Q: What does SevenNet-l3i5 (machine-learned potential) give for GaAl₄P₂N₃ in C2?
A: The volume per atom is 14 Å³/atom.

Q: What does PET-OMat-S (machine-learned potential) give for HfTi2V6Mn3 in Immm?
A: The volume per atom is 14 Å³/atom.

Q: What does rev-vdW-DF2 give for V₂O₅ (vanadium pentoxide) in P-1?
A: The volume per atom is 13 Å³/atom.
Experiment gives V2O5 (Pmmn) a volume of 12.65 Å³/atom (diffraction).

Q: What does AM05 give for Hf₆N₂O in P-31m (P = 7.5 GPa)?
A: The volume per atom is 14 Å³/atom.

Q: What does PBEsol+D3 give for InAl₂As₂Sb in Pm?
A: The volume per atom is 26 Å³/atom.

Q: What does MACE-MPA-0 (machine-learned potential) give for HfNbN in Pmn2₁?
A: The volume per atom is 15 Å³/atom.

Q: What does DFT-LDA give for GaAs (gallium arsenide)?
A: The volume per atom is 22 Å³/atom.
As measured, it has a volume of 22.59 Å³/atom (diffraction).

Q: What does HSE06 hybrid DFT give for CdGaBiSe in R3m?
A: The volume per atom is 31 Å³/atom.

Q: What does r2SCAN meta-GGA give for KLiTe in P-6m2?
A: The volume per atom is 32 Å³/atom.
In the lab, KLiTe (P4/nmm) shows a volume of 30.12 Å³/atom (diffraction).

Q: What does GGA-PBEsol give for Ti₂SiGe in P2/m?
A: The volume per atom is 15 Å³/atom.

Q: What does r2SCAN meta-GGA give for BaSr₂W₂O₉ in R3m?
A: The volume per atom is 13 Å³/atom.

Q: What does r2SCAN meta-GGA give for LiLaS2 in P-3m1?
A: The volume per atom is 24 Å³/atom.

Q: What does PET-OMAD-S (machine-learned potential) give for BaCaZnAu2 in I-4m2?
A: The volume per atom is 25 Å³/atom.

Task: estimate the rSCAN result for Mg₂CaBN₃ in P6₃/mmc.
Answer: volume per atom 14 Å³/atom

Task: estimate the GGA-PBEsol result for BaRu2Sb2 in I4/mmm.
Answer: volume per atom 23 Å³/atom

Q: What does PET-OMat-S (machine-learned potential) give for PdCu₂Sn₂ in P-6m2?
A: The volume per atom is 19 Å³/atom.

Task: estimate the MACE-MPA-0 (machine-learned potential) result for V₂Sn in I4/mmm.
Answer: volume per atom 16 Å³/atom

Task: estimate the HSE06 hybrid DFT result for LaLu₅Bi₂O₆ in Cm.
Answer: volume per atom 19 Å³/atom

Q: What does GGA-PBEsol give for V2CGe in P63/mmc?
A: The volume per atom is 12 Å³/atom.

Task: estimate the GGA-PBEsol result for GaAl4P5 in I-4.
Answer: volume per atom 20 Å³/atom

Q: What does GGA-PBEsol give for Hf2Sn2SeS in P4mm?
A: The volume per atom is 20 Å³/atom.

Task: estimate the r2SCAN meta-GGA result for Ni₂B (dinickel boride) in P6₃/mmc.
Answer: volume per atom 9 Å³/atom
Experimentally, Ni2B (I4/mcm) has a volume of 8.82 Å³/atom (diffraction).

Q: What does HSE06 hybrid DFT give for Fe₂C (diiron carbide) in I4/mcm (remark: doubtful)?
A: The volume per atom is 9 Å³/atom.

Q: What does SG4 give for LaGaAl in C2/m?
A: The volume per atom is 23 Å³/atom.